First-principles data

GaAl<sub>2</sub>PN<sub>4</sub> [#121] / DFT-PBEsol / theoretical density 3.974 g/cc / average nearest-neighbor distance 1.812 angstrom / a 4.761 angstrom / c lattice constant 7.767 angstrom / mean P-site bond distance (CN = 4) 1.655 angstrom
ZnAl2Se4 [I-4] / DFT (LDA) / calculated bandgap 2.09 eV; vs lab value: band gap = 3.52 eV (13 K, optical energy gap)
RuAgCu<sub>2</sub> [#156] / DFT (r2SCAN) / incompressibility 173 GPa
LaAlGe [#109], pressure: 1.5 GPa / LDA (VWN) (remark: doubtful) / density of states N(E) averaged over approximately E<sub>F</sub> ± 0.2 eV 0.184 states/eV per atom